Nb3Ga2 (P4/mbm), (110) surface, ending in half a plane of Nb2Ga2 over Ga by DFT-r2SCAN -> work function φ 4.31 eV
BaCa3Zn2 (P4mm), (100) surface, ending in Ca2Zn over BaCaZn by DFT-r2SCAN -> work function φ 3.01 eV
B6Co21Ga2 (Fm-3m), (111)-oriented surface, terminated by Ga over 3 B by DFT-r2SCAN -> work function φ 5.23 eV
Ho2ReB6 (Pbam), (100) surface, ending in B over half a plane of B and Ho by DFT-r2SCAN -> work function φ 4.05 eV
hcp yttrium (P63/mmc), (10-10)-oriented surface, terminated by Y over Y by DFT-r2SCAN -> work function φ 3.30 eV [observed: Y (P63/mmc): work function 3.1 eV (photoelectric measurement)]
alpha-pentatantalum trisilicide, (112)-oriented surface, terminated by Ta over 4 Si by DFT-r2SCAN -> work function φ 4.45 eV
AsCo2NY (Cmcm), (001)-oriented surface, terminated by Co over N by DFT-r2SCAN -> work function φ 4.43 eV
NbWB3 (Cmcm), (131) surface, ending in B over B and W by DFT-r2SCAN -> work function φ 4.51 eV
Au3In3Sr (Pmmn), (001)-oriented surface, terminated by Sr over In by DFT-r2SCAN -> work function φ 2.81 eV
S2Sc4Si (Cmcm), (100)-oriented surface, terminated by S2Sc4Si over S2Sc4Si by DFT-r2SCAN -> work function φ 3.37 eV
NbIr (Pmma), (101) surface, ending in Ir over Nb by DFT-r2SCAN -> work function φ 4.61 eV
Co2La3Zn2 (C2/m), (100)-oriented surface, terminated by half a layer of La over half a layer of Co and Co by DFT-r2SCAN -> work function φ 2.85 eV